Simulation summary

HSE06@PBE gives tetragonal strontium gallium niobium oxide (Sr2GaNbO6) in #123 a calculated energy gap of 2.80 eV. Experimentally, Sr2GaNbO6 (I4/m) has a band gap of 3.8 eV (powder, diffuse reflectance).

SevenNet-l3i5 (machine-learned potential) predicts that orthorhombic Ti2MoWCN in #44 (biaxially strained by +1% in the (001) plane) has a volume per atom of 12.6 Å^3/atom.

CHGNet 0.3.0 (machine-learned potential) gives orthorhombic PtNiGeSi in #31 ([001] axis strained uniaxially by +1.6%) a volume per atom of 14.6 Å^3/atom.

LDA gives orthorhombic YAgSTe in #25 a volume per atom of 23.8 Å^3/atom.

PET-OMAD-S (machine-learned potential) gives trigonal Al2CS in #156 a volume per atom of 15.4 Å^3/atom.

PBE gives orthorhombic chromium iron boride (CrFe2B3) in #38 (remark: doubtful: it includes the strain energy of another functional's geometry) an enthalpy of formation of -0.39 eV/atom.

LDA gives CsCl-type VMn a volume per atom of 11.1 Å^3/atom. Experiment gives it a volume of 12.19 Å³/atom (diffraction).

PBEsol+SOC gives a 2D form of CuZnAsBr an electronic DOS in a window of about ±0.2 eV centered on the Fermi energy of 0.241 states/eV per atom.

PBEsol predicts that cubic Ca3Pb intermetallic in #221 (+2% biaxial strain in (110), no Poisson relaxation) has a strain energy per atom of 5.364 meV/atom and a direction-averaged in-plane stress σip (positive for tension) of 1.403 GPa.

MACE-MPA-0 (machine-learned potential) gives trigonal ZnBeSeTe in #156 (remark: without LO-TO splitting) a maximum zone-center phonon frequency (no LO-TO splitting) of 478 cm-1.

PBE predicts that cubic rubidium niobium fluoride (RbNbF3) in #221 (remark: doubtful: a missing or small moment may come from starting with too little spin, or none) has a volume per atom of 16.5 Å^3/atom.

PBE+D3(BJ) gives monoclinic Mg3Bi2S2Cl8 in #12 a calculated energy gap of 1.94 eV.

HSE06@PBE predicts that tetragonal sodium silver oxide (NaAgO) in #139 ([001] axis strained uniaxially by +1%) has a calculated energy gap of 2.36 eV.

LDA predicts that BaTiO3 in Amm2 (+1.5% uniaxial strain along [100]) has a hole effective mass (harmonic mean over directions) of 1.235 m_e.

r2SCAN gives trigonal Ir2AgCuAl12 intermetallic in #156 (at 5 gigapascals) an electronic DOS in a window of about ±0.4 eV centered on the Fermi energy of 0.315 states/eV per atom.

PBE predicts that orthorhombic calcium hafnate in #62 (biaxially strained by +1% in the (100) plane) has an effective mass of electrons of 0.81 m_e.

PBE gives YScO3 in R32 a calculated smallest direct gap of 4.410 eV.

revPBE predicts that monoclinic In2GeSiO7 in #12 (ordered C2/m structure with 0% unlike-atom pairs) has an energy relative to the Cm ordering of 3.937 meV/atom.

SevenNet-0 (machine-learned potential) gives orthorhombic TiNiGeSi in #31 (remark: without LO-TO splitting) a maximum zone-center phonon frequency (no LO-TO splitting) of 342 cm-1.

HSE06@PBE predicts that cubic lead difluoride has a calculated energy gap of 5.74 eV. Experimentally, it has a band gap of 5.0 eV (cubic).

PBE predicts that rock-salt indium(III) nitride in #225 (remark: doubtful) has an electronic DOS in a window of about ±0.2 eV centered on the Fermi energy of 0.017 states/eV per atom.

PBE predicts that orthorhombic scandium gallium aluminum nitride (ScGaAlN3) in #44 (remark: without LO-TO splitting) has a maximum zone-center phonon frequency (no LO-TO splitting) of 617 cm-1.

MACE-MPA-0 (machine-learned potential) gives monoclinic ordered GaAs0.6Sb0.4 in #8 (biaxially strained by -3.6% in the (001) plane) a volume per atom of 25.0 Å^3/atom.

PBEsol gives rhombohedral lanthanum scandium indium oxide (LaScIn2O6) in #155 a D_calc of 6.391 g/cm^3, an average nearest-neighbour interatomic distance of 2.089 Å, a unit-cell parameter a of 5.717 Å, a c-axis length of 14.03 Å and an average of the 3 shortest interatomic distances from the Sc site of 2.011 Å.

PET-MAD-S 1.6+D3(BJ) (machine-learned potential) predicts that a 2D form of tin platinum sulfide (SnPtS4) has an average in-plane Young's modulus of the sheet of 77.42 N/m.

mBJ gives orthorhombic cesium lutetium titanium oxide (CsLuTi2O6) in #38 (at 4.5 gigapascals) a hole effective mass (harmonic mean over directions) of 1.661 m_e.

PBE0 predicts that InSc2N3 in Immm has a calculated smallest direct gap of 3.587 eV.

PBE predicts that moissanite-6H (silicon carbide) ([11-20] axis strained uniaxially by -0.5%) has a calculated smallest direct gap of 3.103 eV. In experiments on unstrained SiC (3C, F-43m), the smallest direct gap is 5.8 eV (X5v-X1c critical point transition, assigned with band calculation, reflectivity).

PBE+D3(BJ) gives NbSSe in P63mc an electronic DOS in a window of about ±0.2 eV centered on the Fermi energy of 0.905 states/eV per atom.

PET-OMAD-S+D3(BJ) (machine-learned potential) predicts that rhombohedral Sb2Se2Te in #166 (biaxially strained by +2% in the (0001) plane) has a volume per atom of 26.6 Å^3/atom. In the lab, unstrained Sb2Se2Te (R3m) shows a volume of 28.79 Å³/atom (diffraction).

HSE06@PBE predicts that orthorhombic magnesium bromide in #63 (using the MgCl2 cell parameters) has a calculated energy gap of 4.12 eV. Measurements on unstrained MgBr2 (P-3m1) find a band gap of 8.2 eV.

PBE+D3(BJ) predicts that trigonal Te in P3121 (+1% biaxial strain in the (0001) plane) has a unit-cell parameter a of 4.345 Å, a c-axis length of 5.905 Å, a D_calc of 6.585 g/cm^3 and a strain component in the direction normal to (0001) of -0.777 %. As measured, unstrained Te (hexagonal-rhombohedral, metallic, P3121) has a density of 6.24 g/cm³. As measured, unstrained Te (α (γSe type), P3121) has a = 4.457, c = 5.926 Å (298 K).